Computed values

Within PBE+D3(BJ), a neutral phosphorus-on-aluminum antisite defect (next to 1 N) in GaAl₃N₃P (P3m1) (32-atom supercell, referenced to the pure elements) (remark: doubtful: it includes the strain energy of another functional's geometry) is found to have a defect formation enthalpy ΔH_f of 0.55 eV.
Within HSE, the (11-20) surface of PbCdTe2 (R-3m) (8.8 Å film) is found to have an ionization potential of 5.05 eV.
Within SevenNet-0+D3(BJ) (machine-learned potential), Li₄GeS₂O₂ (Cmcm) is found to have a highest Gamma-point phonon wavenumber of the calculated cell of 660.8 cm⁻¹.
Within GGA-PBE, PtPd₂ (001) (I4/mmm) (5.9 Å thick film) is found to have a surface energy σ of 1.57 J/m2.
Within GGA-PBEsol, Ba₃SnRu₂O₉ (P3̄m1) is found to have a cell volume per atom of 13.2 Å³ per atom.
Within DFT-LDA, In₂GaAs₂Sb (112̄0) (P3m1) (6.6 Å thick film) is found to have an electron affinity of 4.56 eV.
yellow-phase CsPbI₃ (010) (9.5 Å thick film) was studied in HSE, where its ionization potential equals 6.20 eV. Measurements on CsPbI3 (orthorhombic perovskite, Pnma) find an ionisation energy of 6.25 eV (film, UPS with fitted band onset).
PtNiGeSi (100) (Pmn2₁) (3.6 Å thick film) was studied in GGA-PBE, where its ⟨d_NN⟩ equals 2.386 angstrom, its geometric slab thickness excluding atomic radii equals 2.962 angstrom and its minimum distance between any two atoms equals 2.342 angstrom.